Computed values

[r²SCAN+rVV10] TlAgMg₃Te₅ in P1, triclinic, (322̄) surface plane: specific surface energy = 0.42 J/m^2
[HSE06 hybrid DFT] WMoTeSe3 in P3m1: calculated direct gap E_g^dir = 1.19 eV, calculated band gap including spin-orbit coupling = 0.87 eV, energy relative to the most stable decomposition products = 46 meV per atom
[r²SCAN+U] FeHf(BO₃)₂ in P1̄, triclinic: ΔE_f = -2.82 eV per atom
[r2SCAN meta-GGA] CsLa₄Ni₉ZnGe₁₀ in Cc, monoclinic: magnetic moment = 0.00 μ_B/atom
[r2SCAN meta-GGA] IrWO₆ in P2₁/c, monoclinic: calculated band gap E_g = 0.00 eV
[HSE06, as a correction to r²SCAN] wolframite-type ScTaO₄ in P2/c, monoclinic, (010) surface plane: ionization energy of the lowest-energy surface (HSE06) = 8.18 eV, electron affinity χ calculated with HSE06 = 2.35 eV
[r2SCAN meta-GGA] CoRuAlSi in P4mm, tetragonal: elastic shear modulus = 132 GPa, modulus of elasticity = 332 GPa
[r2SCAN meta-GGA] FeCo4Al in C2/m, (20-1) surface: specific surface energy = 2.38 J/m^2
[r2SCAN meta-GGA] Na3AlO2(O2) in Imma: ΔE_f = -1.79 eV per atom
[r2SCAN meta-GGA] double perovskite NaLa₂OsO₆, neutral vacant oxygen site (VO), oxygen chemical potential at its upper limit: defect formation enthalpy ΔH_f = 4.89 eV
[r²SCAN+rVV10] Cd₃BeTe₄ in P4̄3m, cubic, silver interstitial (Agᵢ) (remark: may include the filling of a band): binding energy for single-Ag insertion = -2.08 eV
[r2SCAN meta-GGA] ZrSiSb in I4/mmm, (114) surface: E_vac − E_F = 4.53 eV
[r2SCAN meta-GGA] ScTaC in Imma, orthorhombic: calculated band gap E_g = 0.00 eV
[r2SCAN meta-GGA] NaGeNbO₅ in P2₁/c, monoclinic: elastic shear modulus = 45 GPa, modulus of elasticity = 114 GPa
[band alignment in G0W0 (on r²SCAN's bands)] NaTa(BO₃)₂ in R3̄, rhombohedral, (0001) surface plane: ionisation energy of the most stable surface (G₀W₀) = 7.38 eV, EA (G0W0, most stable surface) = 0.61 eV
[r²SCAN+U] Ni₇CrNb₁₆O₄₈ in C2, monoclinic: K_0 = 161 GPa
[r2SCAN meta-GGA] HfAuGa in P6̄m2, hexagonal, neutral vacant gallium site (VGa): M_tot(with vacancy) − M_tot(pristine) = 0.00 Bohr magnetons
[r²SCAN+rVV10] BeZr₄Ta₂Br₁₂ in P1̄, triclinic, (11̄0) surface plane: specific surface energy = 0.25 J/m^2
[r2SCAN meta-GGA] ScTi₃Sn₇SbO₁₆ in P2/m, monoclinic: mass density = 5.29 g/cc, cohesive energy of the solid = 5.39 eV per atom
[G₀W₀@r²SCAN, with the vacuum from r²SCAN] LaNb₃O₉ in P6₃/m, hexagonal, (101̄0) surface plane: quasiparticle ionisation energy (IE) from G_0W_0 = 9.28 eV, electron affinity χ at the G_0W_0 level = 3.20 eV
[r2SCAN meta-GGA] CaY₂Ir₂GeSi₂ in Cmcm, orthorhombic: K_0 = 105 GPa
[r²SCAN+rVV10] Ca₃YCu₃O₆Cl₂ in I4mm, tetragonal: magnetic moment = 0.00 μ_B/atom
[r2SCAN meta-GGA] RbKSeO₃ in P3̄m1, trigonal: ΔE_f = -1.61 eV per atom
[r²SCAN+rVV10] HgCd7Te8 in F-43m, (331) surface: specific surface energy = 0.45 J/m^2
[the study of doping limits (r²SCAN+rVV10, against HSE06's band edges)] MgGa₂I₈ in C2/m, monoclinic: E_CBM − E_pin for n-type doping = 0.39 eV, E_pin(p-type) − E_VBM = 0.16 eV
[r2SCAN meta-GGA] PbHg₁₀Ge₄Te₂₀ in I4̄, tetragonal: calculated band gap E_g = 0.27 eV
[r²SCAN+U] Na2MoO3 in P-1: calculated band gap E_g = 1.62 eV
[r2SCAN meta-GGA] SrLaMgTaO6 in Pc, (110) surface: specific surface energy = 1.45 J/m^2
[r²SCAN+rVV10] VSbO₂F₆ in Amm2, orthorhombic: calculated band gap E_g = 3.54 eV
[r2SCAN meta-GGA] CoWN₂ in P6₃/mmc, hexagonal: mass density = 11.65 g/cc, energy relative to the most stable decomposition products = 0 meV per atom, cohesive energy of the solid = 5.92 eV per atom
[HSEsol] SrZnO₂ in Pnma, orthorhombic: calculated band gap E_g = 3.92 eV; vs experiment: SrZnO2 (Pnma): band gap = 3.95 eV (nanostructure, optical absorption edge)
[r2SCAN meta-GGA] Ba₃Y₂O₅Cl₂ in I4/mmm, tetragonal: mass density = 5.05 g/cc, energy relative to the most stable decomposition products = -1 meV per atom, cohesive energy of the solid = 5.92 eV per atom